Simulation summary

crystal; symmetry; measured; functional; remark; magnetization M [Bohr magnetons per atom]
L12 Pt3Fe; -; Fe0.25Pt0.75 (alloy, Fm-3m): saturation moment per atom 0.94 μB (4.2 K, magnetization); LDA; not the ground state; 1.04
AlNdSi2; P-3m1, No. 164; -; HISS; -; 0.76